With LDA, we obtain for Nb3Br8 [R-3m] (+1% biaxial strain in the (0001) plane) an atomic volume of 24.6 Å³/atom. When unstrained Nb3Br8 (R-3m) is measured, the volume is 25.64 Å³/atom (diffraction). Calculations on WSeS [P6̄m2, No. 187] with PBE+D3(BJ) yield an atomic volume of 18.6 Å³/atom. Calculations on BaSrBi [Imm2, No. 44] (ε_biax = -2.4% in the (100) plane) with PET-OMat-S (machine-learned potential) yield an atomic volume of 42.1 Å³/atom. Calculations on InAlAsP [Pmm2] with PET-OMat-S (machine-learned potential) yield an atomic volume of 24.8 Å³/atom. Calculations on HfTi₂V₂N₅ [R3̄m, No. 166] (uniaxial [0001] strain of -0.8%) with PET-OMat-S (machine-learned potential) yield an atomic volume of 9.7 Å³/atom. Calculations on rhombohedral graphite (C) [R-3m] with GFN1-xTB (tight binding) yield an atomic volume of 8.6 Å³/atom. When it is measured, the volume is 8.74 Å³/atom (diffraction). With MEAM (force field), we obtain for AlN (ε_biax = -1% in the (0001) plane) an atomic volume of 10.3 Å³/atom. Experiment gives unstrained AlN (P63mc) a volume of 10.43 Å³/atom (diffraction). Calculations on RuTa₃O₈ [R3̄, No. 148] with PBEsol yield an atomic volume of 10.4 Å³/atom. With PBE, we obtain for Li₂NiMn₃O₈ [R3̄m, No. 166] (ε_biax = +1% in the (0001) plane) (remark: not the ground state) an atomic volume of 10.1 Å³/atom. Calculations on Ga₂AlPAs₂ [P3m1, No. 156] with PBEsol yield an atomic volume of 21.9 Å³/atom. With PBEsol, we obtain for α-GeTe [R3m] (-0.5% biaxial strain in the (11-20) plane) an atomic volume of 26.0 Å³/atom. Experimentally, unstrained GeTe (Fm-3m) has a volume of 26.81 Å³/atom (diffraction). With PET-MAD-S 1.6 (machine-learned potential), we obtain for Nb₃Sn [Pm3̄m, No. 221] an atomic volume of 18.8 Å³/atom. In experiments on Nb3Sn (Pm-3n), the volume is 18.33 Å³/atom (diffraction). Calculations on BaTaO₃ [Pm3̄m, No. 221] with CHGNet 0.3.0 (machine-learned potential) yield an atomic volume of 14.1 Å³/atom. Calculations on rock salt ScN [Fm3̄m, No. 225] (uniaxial [110] strain of -1.2%) with RPBE yield an atomic volume of 11.7 Å³/atom. Experimentally, unstrained ScN (Fm-3m) has a volume of 11.46 Å³/atom (diffraction). With PET-MAD-S 1.6 (machine-learned potential), we obtain for HfWO4 [P21] (-1.5% biaxial strain in the (001) plane) an atomic volume of 10.7 Å³/atom. With Stillinger-Weber (force field), we obtain for CdZn4S5 [I-4m2] an atomic volume of 20.7 Å³/atom. With GFN1-xTB (tight binding), we obtain for ordered Si₀.₅Ge₀.₂₅Sn₀.₂₅ [P3m1, No. 156] (ε_biax = +2.4% in the (101̄0) plane) an atomic volume of 25.8 Å³/atom. Calculations on CsPt₂Se₃ [R3̄m, No. 166] (ε_biax = +0.5% in the (0001) plane) with PBE yield an atomic volume of 30.1 Å³/atom. With PBE, we obtain for BaAl₂SnO₆ [P4/mmm, No. 123] an atomic volume of 11.1 Å³/atom. With PBE, we obtain for Y₂CrMnO₆ [P6̄m2, No. 187] (ε_biax = -1.2% in the (101̄0) plane) an atomic volume of 12.6 Å³/atom. With MACE-MPA-0 (machine-learned potential), we obtain for In₄P₃N [P4̄3m, No. 215] (ε_biax = -0.8% in the (001) plane) an atomic volume of 23.3 Å³/atom. With PBE, we obtain for Fe₃Co₂Ni [P4/mmm, No. 123] (ε_biax = -1.5% in the (001) plane) an atomic volume of 11.4 Å³/atom. With PET-MAD-S 1.6 (machine-learned potential), we obtain for NbCr₂Si₆ [C222, No. 21] (ε_biax = -1% in the (001) plane) an atomic volume of 12.5 Å³/atom. With r²SCAN+D3(BJ), we obtain for ordered Sn₀.₅Ge₀.₂₅Si₀.₂₅ [Pmm2, No. 25] (ε_biax = -0.5% in the (001) plane) an atomic volume of 27.4 Å³/atom.